Simulation summary

1. orthorhombic IrSi (201) (Pnma), outer planes as cut: Si/Si/Ir/IrSi at depths of 0.0/0.4/0.7/0.9 Å, axes: 5.6 × 3.3 × 6.3 Å: RPBE//rev-vdW-DF2 (remark: not checked against measurements) work function Φ 4.62 eV [lab value: IrSi (Pnma): work function = 5.08 eV (photoemission in UHV)]
2. Mo(110) with 1/4 ML of substitutional Cu in the topmost layer: PBEsol (remark: the added element's arrangement is assumed) work function Φ 4.51 eV
3. Co(0001) under 3% of biaxial compression: r²SCAN+rVV10 work function Φ 5.22 eV
4. Rh(111) with 1/4 ML of substitutional Mg in the topmost layer: r²SCAN+rVV10 (remark: the slab's magnetism may be an artefact; the added element's arrangement is assumed) work function Φ 4.75 eV